Task: estimate the HSE06 result for monoclinic Cd5Be3S7Te [No. 8] (ε_[010] = -1%, uniaxial).
Answer: volume 21.6 Å³ per atom

Q: What does PET-OMat-S (machine-learned potential) give for tetragonal TiV2Cu [No. 99]?
A: The volume is 14.0 Å³ per atom.

Q: What does SevenNet-0 (machine-learned potential) give for rhombohedral MgHg4S2Se3 [No. 160] (-0.75% isotropic strain within the (0001) plane)?
A: The volume is 28.2 Å³ per atom.

Task: estimate the MACE-MPA-0 (machine-learned potential) result for cubic PuSb [No. 225].
Answer: volume 31.0 Å³ per atom
Measurements on it find a volume of 30.15 Å³/atom (diffraction).

Task: estimate the rev-vdW-DF2 result for trigonal Sn3S3Se2Te [No. 156] (-1.6% isotropic strain within the (0001) plane).
Answer: volume 25.0 Å³ per atom

Task: estimate the PBEsol result for trigonal Fe5Sn [No. 164] (-3% isotropic strain within the (0001) plane).
Answer: volume 12.0 Å³ per atom

Task: estimate the r2SCAN result for hexagonal Ca3Au2AgIn3 [No. 189].
Answer: volume 23.8 Å³ per atom

Task: estimate the LDA result for body-centered cubic Sr.
Answer: volume 47.6 Å³ per atom
When Sr (Fm-3m) is measured, the volume is 56.32 Å³/atom (diffraction).

Q: What does SevenNet-l3i5 (machine-learned potential) give for orthorhombic RhSn [No. 62] (+2.4% isotropic strain within the (100) plane) (remark: doubtful: it relaxed to a cell whose proportions differ from the given one's by over 8%)?
A: The volume is 19.4 Å³ per atom.
As measured, unstrained RhSn (P213) has a volume of 16.92 Å³/atom (diffraction).

Q: What does PET-MAD-S 1.6 (machine-learned potential) give for monoclinic Y6ScInN8 [No. 10] (-1.5% isotropic strain within the (100) plane)?
A: The volume is 13.7 Å³ per atom.

Task: estimate the PET-MAD-S 1.6 (machine-learned potential) result for orthorhombic Cu2CdSnS2Se2 [No. 38].
Answer: volume 22.8 Å³ per atom

Q: What does HSE06 give for NaScAs2O7 [C2] (+2% biaxial strain in the (001) plane)?
A: The volume is 13.5 Å³ per atom.

Q: What does r2SCAN give for trigonal HfMn3Ga8 [No. 156]?
A: The volume is 16.2 Å³ per atom.

Task: estimate the r2SCAN+D3(BJ) result for monoclinic C18H8S4 [No. 14].
Answer: volume 11.6 Å³ per atom
Experimentally, it has a volume of 12.03 Å³/atom (296 K, diffraction).

Q: What does r2SCAN give for monoclinic V4Pd5Pt3 [No. 5] (+4.5% isotropic strain within the (001) plane)?
A: The volume is 14.8 Å³ per atom.

Q: What does SevenNet-0+D3(BJ) (machine-learned potential) give for C4H6N2S2Sn [Pmmn] (at 1 GPa)?
A: The volume is 12.3 Å³ per atom.
In the lab, C4H6N2S2Sn (Pmmn) at ambient pressure shows a volume of 13.92 Å³/atom (174 K, diffraction).